DFT results

compound & symmetry & case & theory & remark & result & measured \\
\hline
HfZr$_{2}$TiO$_{8}$ & I-42m & neutral Hf antisite on the Zr site, 24-site supercell, all Δμ = 0 relative to the elemental phases & MACE-MPA-0 (machine-learned potential) & - & defect formation energy -0.58 eV & - \\
Mg2GaAl3O8 & P1 & Ge substituting for Al (site 3 of 3), 1 in 6 & MS2 & doubtful & net spin moment of the cell 0.125 μB; largest spin moment on one atom 0.041 μB & - \\
alpha-Sn & Fd-3m & P substituting for Sn, 1 in 32 & optB88-vdW & - & density of states within about 0.4 eV of the Fermi level 0.144 states/eV per atom & - \\
sodium bismuthide (Na$_{3}$Bi) & - & slab model of the (10-10) surface, around 9 angstroms thick, outermost sodium swapped out for potassium & GGA-PBEsol & - & work function 2.20 eV & - \\
Sn2GeSe6 & P-31m & sheet, 1 layer & PBEsol+D3(BJ) & - & energy of formation -0.15 eV/atom & - \\
Ni$_{2}$GeSi (010) & Pmc2$_{1}$ & thickness t = 11.3 Å & revPBE & doubtful: it includes the strain energy of another functional's geometry & surface energy 1.86 J/m2 & - \\
rhombohedral indium oxide (0001) & - & thickness t = 12.1 Å & HSE06@PBE & - & computed smallest direct gap 2.678 eV & bulk In2O3 (cubic, Ia-3): band gap = 2.8 eV (direct) \\
Ni3Al4 & C2/m & - & EAM (force field) & - & lowest optical phonon at the zone centre (negative if imaginary) 118.7 cm⁻¹ & - \\
rhombohedral Sb & R-3m & neutral N interstitial, 32-atom cell, from the pure elements & GGA-PBE & - & defect formation energy 2.33 eV & - \\
CsCl-type TiRu & - & neutral Ru vacancy, 32-site supercell & GGA-PBE & - & density of states within about 0.4 eV of the Fermi level 0.386 states/eV per atom & - \\
SnGeS$_{2}$Se$_{2}$ & Cm & 2D sheet, 2L & revPBE+D3(BJ) & - & mean electron mass 0.34 m_e & - \\
cubic Hf3N4 & I-43d & neutral Li interstitial, 28-atom cell & WC & - & computed widest gap near the Fermi level 0.943 eV; computed gap between filled and empty levels 0.000 eV & undoped Hf3N4 (I-43d): band gap = 2.05 eV (soft X-ray absorption and emission spectroscopy) \\
Lu3ScS4 & Pm-3m & - & r2SCAN+SOC & - & density of states within about 0.4 eV of the Fermi level 0.467 states/eV per atom & - \\
TiCuAl4 & Amm2 & - & SevenNet-l3i5 (machine-learned potential) & - & shear modulus (Hill average) 24.28 GPa; Young's modulus (Hill average) 67.32 GPa & - \\
CuNi (110) & P4/mmm & thickness t = 5.3 Å & PET-OMat-S (machine-learned potential) & - & surface energy 2.04 J/m2 & - \\
W$_{3}$GeSi$_{5}$ (010) & Fmm2 & thickness t = 20.5 Å & GGA-PBEsol & - & density of states within about 0.2 eV of the Fermi level 0.368 states/eV per atom & - \\
Ba$_{3}$SrS$_{4}$ & Pm-3m & substitutional Mg impurity at the Sr site, sublattice concentration 1/4 & GGA-PBE & doubtful & substitution energy 2.34 eV & - \\
AgCu$_{2}$Sn (001) & Cmcm & thickness t = 11.0 Å & r²SCAN & - & density of states within about 0.2 eV of the Fermi level 0.336 states/eV per atom & - \\
TiMoSi$_{2}$ & Pmn2$_{1}$ & - & SevenNet-l3i5 (machine-learned potential) & - & lowest optical phonon at the zone centre (negative if imaginary) 102.9 cm⁻¹ & - \\
B$_{2}$AlAsSb$_{2}$ (11-20) & P3m1 & thickness t = 7.6 Å & GGA-PBE & doubtful: it includes the strain energy of another functional's geometry & surface energy 0.83 J/m2 & - \\
CoFe & R-3m & - & GGA-PBE & - & density of states within about 0.2 eV of the Fermi level 1.089 states/eV per atom; mean Fermi velocity 2.884 10⁵ m/s; spin polarisation near the Fermi level -64.98 %; largest spin moment on one atom 2.505 μB & Fe0.5Co0.5 (alloy): ordered moment = 2.9 μB (for Fe, neutron diffraction) \\
HgZnSeTe & P3m1 & (11-20) surface, 6.5 Å film & PBEsol+D3(BJ) & - & ionization energy 5.55 eV & - \\
CsCl-type AuMg (110) & - & thickness t = 4.6 Å & GGA-PBEsol & - & mean distance to the nearest neighbour 2.770 Å; distance between the film's outermost nuclei 2.514 Å; shortest distance between two atoms 2.770 Å & - \\
PtNiGeSi & Pmc21 & (010) surface, 17.7 Å film & GGA-PBE & - & work function 4.50 eV & - \\
YLuTa$_{2}$O$_{8}$ & P2 & substitutional Hf impurity at the Ta site (site 2 of 2), sublattice concentration 1/4 & GGA-PBEsol & - & net spin moment of the cell 0.973 μB; largest spin moment on one atom 0.170 μB & - \\
AgAl (11-20) & R-3m & thickness t = 5.8 Å & optB88-vdW & - & surface energy 0.85 J/m2 & - \\
Al6PAs5 & P3m1 & neutral As vacancy (site 4 of 5), 48-atom cell & PW91 & doubtful: the moment doesn't fit the electron count, so bands are partly filled on this k-mesh & net spin moment of the cell 0.778 μB; largest spin moment on one atom 0.189 μB & - \\
RuNi3 & Pmmn & - & PET-OMat-S (machine-learned potential) & - & energy of formation 0.11 eV/atom & - \\
rhodium dioxide (RhO$_{2}$) & P4$_{2}$/mnm & (100) surface plane, thickness t = 4.5 Å & SevenNet-l3i5 (machine-learned potential) & - & surface energy 1.34 J/m2 & - \\
SiGe & Pmma & - & PET-OMat-S (machine-learned potential) & - & volume 21.9 Å³/atom & - \\
LaYAl2O6 & R32 & - & PBE0 & - & computed widest gap near the Fermi level 6.940 eV; computed gap between filled and empty levels 6.940 eV & - \\
CoCuSn$_{2}$ (11-20) & P-3m1 & thickness t = 6.0 Å & LDA & doubtful: it includes the strain energy of another functional's geometry & surface energy 1.39 J/m2 & - \\